Formula, Symmetry, Functional, Result, expt.
SrAl2O4, "P21, #4", HSEsol, theoretical min. direct gap 6.04 eV; mass per unit volume 3.64 g/cm³; E_hull (compound itself excluded from the hull) 0 meV/atom, band gap 6.5 eV
Cs2Li2As, "R-3m, #166", r2SCAN meta-GGA, "smallest principal plasma frequency ħω_p 1.23 eV; ωp,mid/ωp,max (principal values) 1; flat-surface solar absorptance 80 %; luminous transmittance in daylight (10 nm film) 78 %; quasi-static Q_LSPR (−ε1/ε2) at 633 nm 0.00; optical reflectance for 633 nm light 16 %", -
Mg2ZrSn, "P4/mmm, #123", r²SCAN+rVV10, volume per atom 21.1 Å³/atom, -
Ca2PtAg, "P21/m, #11", r2SCAN meta-GGA, compression modulus 53 GPa, -